Formula; Space group; System; experiment; Functional; Remark; Result
rubidium silver antimonide (Rb2AgSb); Cmcm; -; -; DFT (PBEsol); doubtful; ε_s 11.6
intermetallic CoAl; P2_13; Si-on-Al substitution, x_Si = 25%; -; DFT (PBEsol); -; D(E) averaged from about 0.4 eV below to about 0.4 eV above E_F 0.854 states/eV per atom
cubic PtK2Br6 (111) surface; -; 17.3 Å slab; -; PW91; -; ionization energy 6.23 eV
SnSi6C7; R3m; -; -; DFT (PBEsol); -; "calculated width of the largest electronic gap close to E_F 0.415 eV; calculated HOMO-LUMO energy gap ΔE_HL 0.415 eV"
HfSTe; -; 2D sheet; -; HSE06 hybrid DFT; doubtful: the step to a band edge, which was taken from another method's bands, may not hold here; calculated bandgap 0.00 eV
B2 RhSc (110) surface; -; 13.5 Å slab; -; DFT-LDA; doubtful: it includes the strain energy of another functional's geometry; specific surface energy 1.88 J/m²
Hf4TeSe6S; P3m1; -; -; PBE+D3(BJ); -; "G_H 24.94 GPa; VRH Young's modulus 60.02 GPa; energy of mixing ΔE_mix (reference states: Hf2Se3S and Hf2TeSe3, both in space group P-3m1) 0.169 meV atom⁻¹; ν_H 0.203; highest zone-center phonon frequency of the computed cell 291.3 cm^-1"
Cd3S2Se (010) surface; Imm2; 18.8 Å slab; -; TPSS; -; electron affinity (EA) 4.47 eV
LiNaCs4Sb2Cl12; I4/mmm; -; -; DFT (PBE); doubtful: it includes the strain energy of another functional's geometry; heat of formation -1.56 eV per atom
GaInNSb (11-20) surface; R3m; 5.8 Å slab; -; DFT-LDA; -; specific surface energy 0.59 J/m²
Al2NP; P-4m2; -; -; DFT (PBE); -; V/N 15.0 Å3/atom
intermetallic BaCu2Ga (11-20) surface; R-3m; 4.3 Å slab; -; DFT (PBE); -; D(E) averaged from about 0.2 eV below to about 0.2 eV above E_F 0.894 states/eV per atom
Pt4S3Se5; P3m1; I-on-S substitution (site 1 of 3), 1-in-9 replacement; -; r2SCAN+D3(BJ); -; ΔE_sub 1.00 eV
V3GeN; Cmcm; C substituting for N, 1 in 6; -; DFT (PBEsol); -; D(E) averaged from about 0.4 eV below to about 0.4 eV above E_F 0.775 states/eV per atom
Zr4Sr2CaBaO12; Imm2; -; -; BLYP; doubtful: it includes the strain energy of another functional's geometry; heat of formation -3.42 eV per atom
Sr2CuO3; Immm; (001) surface, 12.5 Å film; -; PET-MAD-S 1.6 (machine-learned potential); -; specific surface energy 0.65 J/m²
CsCl-type AgLi; -; -; volume 15.90 Å³/atom (diffraction); DFT (PBEsol); -; V/N 15.0 Å3/atom
TaSiC2; P6_3mc; In-on-Si substitution, 1-in-8 replacement; -; DFT (PBEsol); -; "lattice parameter a 3.237 angstrom; c 11.02 angstrom; average nearest-neighbor distance at the 4-coordinate dopant site 2.172 angstrom; lattice volume change on a per-atom basis 2.692 %"
B32 ZnLi; -; -; -; DFT (PBE); -; "D(E) averaged from about 0.2 eV below to about 0.2 eV above E_F 0.301 states/eV per atom; mean magnitude of the group velocity on the Fermi surface 10.26 10⁵ m/s"
Cs2GeCl6; Fm-3m; (111) surface, 22.8 Å film; -; HSE06@PBE; -; ionization energy 7.49 eV
SrYCoO4; I4mm; -; -; DFT (PBEsol); -; heat of formation -2.50 eV per atom
Ga4Te3S; P3m1; Pb-on-Ga substitution (site 1 of 4), 1-in-16 doping, with -2% equibiaxial strain parallel to (0001); -; PBE+D3(BJ); -; calculated HOMO-LUMO energy gap ΔE_HL 0.000 eV
Ge5Si; Imm2; (100) surface, 8.1 Å film, hydrogen-capped; -; r2SCAN meta-GGA; -; electron affinity (EA) 3.36 eV
SnOS; P2_13; -; -; DFT (PBE); doubtful: it includes the strain energy of another functional's geometry; heat of formation -0.72 eV per atom
PtHfS2Se2 (110) surface; Imm2; 10.6 Å slab; -; BLYP; doubtful: it includes the strain energy of another functional's geometry; specific surface energy 0.28 J/m²
Sb4Se3Te3 (010) surface; C2/m; 4.2 Å slab; -; DFT (PBE); -; "average nearest-neighbor distance ⟨d_NN⟩ 2.666 angstrom; vertical distance between the film's topmost and bottommost nuclei 4.064 angstrom; smallest interatomic separation 2.569 angstrom"
chalcopyrite InAgSe2 (110) surface; I-42d; 6.4 Å slab; -; r2SCAN meta-GGA; -; "average nearest-neighbor distance ⟨d_NN⟩ 2.558 angstrom; vertical distance between the film's topmost and bottommost nuclei 5.038 angstrom; smallest interatomic separation 2.507 angstrom"
tungsten molybdenum sulfide (WMo2S6); Cm; 2D sheet, 1-layer; -; PBE+D3(BJ); -; ionization energy 5.85 eV
orthorhombic ZnSiN2 (100) surface; -; 13.1 Å slab; -; HSE06@PBE; -; ionization energy 6.50 eV
Pt2Ti2GeSi; R3m; neutral Si vacancy, 24-atom simulation cell, with respect to the elemental phases; -; DFT (PBE); doubtful: it includes the strain energy of another functional's geometry; formation enthalpy 3.84 eV
InGaSb2; P3m1; (11-20) surface, 6.7 Å film; -; DFT-LDA; -; electron affinity (EA) 4.58 eV
1T-CrTe2; P-3m1; 2D sheet, 4L; -; RPBE; -; total magnetic moment per atom 0.82 μB per atom